Calculated properties

Calculations on beta-tin with DFT (PBE) yield an atomic volume of 28 Å³ per atom. In experiments on Sn (I41/amd), the volume is 27.06 Å³/atom (298 K, diffraction). With DFT (PBE), we obtain for C10Si8SnTa in Pm, no. 6 an atomic volume of 11 Å³ per atom.